Simulation summary

Formula, Space group, Case, Functional, Remark, Result, experiment
Li, Fm-3m, -, DFT-PBEsol, -, volume 20.1 Å³ per atom, volume = 21.35 Å³/atom (diffraction)
AlScN2, P4/mmm, -1% uniaxial strain along [110], DFT-PBE, -, theoretical band gap E_g 0.69 eV, -
Na2O, Fm-3m, "-3% uniaxial strain along [001], other dimensions held", DFT-PBE, doubtful, harmonic mean of the directional hole effective masses 1.323 m_0, -
AuInAg2, P4/mmm, -, SevenNet-0 (machine-learned potential), -, volume 18.9 Å³ per atom, -